- SrCoO6I [P312, No. 149]: HSE (remark: doubtful: two programs disagree under PBEsol) computed electronic band gap 4.40 eV
- Rb2La2SSe3 [P3m1, No. 156]: HSE formation enthalpy -2.03 eV per atom
- AgGeSiP3 [P1, No. 1]: SG4 average volume per atom 19.6 Å³/atom
- AgAl3As2Te2 [P-4m2], +1.6% biaxial strain in the (100) plane: DD-RSH-CAM computed minimum direct band gap 1.654 eV
- zinc-blende InP [F-43m]: GGA-PBEsol (remark: without LO-TO splitting) maximum zone-center phonon frequency (no LO-TO splitting) 296 1/cm [expt.: highest zone-centre phonon = 306.9 cm⁻¹ (zinc blende (B3), confocal micro-Raman)]
- MgAl2Se4 [I-42m]: GGA-PBEsol elastic stiffness coefficient c33 47.91 GPa, elastic stiffness coefficient c44 20.07 GPa, Poisson's ratio (Voigt–Reuss–Hill average) 0.299
- B3 aluminum phosphide, +2% uniaxial strain along [110], other dimensions held: mTASK computed electronic band gap 2.73 eV [expt.: unstrained AlP (F-43m): band gap = 2.45 eV (300 K)]
- ordered Sn0.5Ge0.5Se2 [C2, No. 5], -2% uniaxial strain along [100]: GGA-PBEsol (remark: without LO-TO splitting) maximum zone-center phonon frequency (no LO-TO splitting) 277 1/cm
- Nb2InC [R3m]: BEEF-vdW average volume per atom 16.0 Å³/atom
- Hg2PbSSe2 [P3m1]: HSE average volume per atom 31.4 Å³/atom
- CdHg3Te4 [I-42m]: PET-OMat-S (machine-learned potential) average volume per atom 36.9 Å³/atom
- Nb2Al3 [Fdd2, No. 43]: DFT-LDA (remark: doubtful: it includes the strain energy of another functional's geometry) formation enthalpy -0.31 eV per atom
- paramontroseite vanadium dioxide, -2.4% biaxial strain in the (010) plane: r²SCAN lattice parameter a 9.063 Å, b-axis lattice constant 2.851 Å, length of lattice vector c 4.692 Å, volumetric mass density 4.544 g/cm³, mean nearest-neighbor separation 1.830 Å, shortest center-to-vertex distance in the O coordination polyhedron 1.811 Å [expt.: VO2 (Pnma): a = 9.446 Å (quoted from Muller and Joubert, on the paper's own axes); unstrained VO2 (paramontroseite, orthorhombic, Pnma): density = 4 g/cm³]
- SrBiBS4 [C2/m, No. 12], +2.4% biaxial strain in the (100) plane: r²SCAN (remark: without LO-TO splitting) maximum zone-center phonon frequency (no LO-TO splitting) 891 1/cm
- rhombohedral arsenic: vdW-DF3-opt1 average volume per atom 21.4 Å³/atom [expt.: volume = 21.52 Å³/atom (299 K, diffraction)]
- HfTaNbIr [F-43m, No. 216]: rSCAN formation enthalpy -0.50 eV per atom
- CaZnSi [Imma, No. 74]: HSE computed electronic band gap 0.00 eV
- VWCr2 [Fm-3m, No. 225]: SOGGA computed electronic band gap 0.00 eV
- Hg5Zn2Se7 [I-4m2, No. 119]: GGA-PBEsol lowest zone-center optical phonon frequency (negative if imaginary) 17.19 1/cm, mean κ_lat (T = 300 K) 1.170 W/(m K), basal-plane (⊥ c) lattice thermal conductivity at room temperature 1.348 W/(m K), orientation-averaged phonon thermal conductivity at room temperature for isotopically pure material 1.176 W/(m K)
- RuAg3 [P-6m2, No. 187], on the lattice of RuRh3: HSE (remark: doubtful) largest local magnetic moment (spin contribution) 1.213 Bohr magnetons
- hcp titanium, +2.4% biaxial strain in the (10-10) plane, other dimensions held: GFN1-xTB (tight binding) (remark: without LO-TO splitting) maximum zone-center phonon frequency (no LO-TO splitting) 280 1/cm
- TaAgGa2 [P4/mmm, No. 123]: OFR2 N(E) within ~0.2 eV of E_F 0.271 states/eV per atom
- ZrTe2S6 [C2/m]: HSE06+D3(BJ) computed minimum direct band gap 1.357 eV
- Ti8LiPtCu2 [C2/m, No. 12]: optB86b-vdW (remark: doubtful: it includes the strain energy of another functional's geometry) formation enthalpy -0.19 eV per atom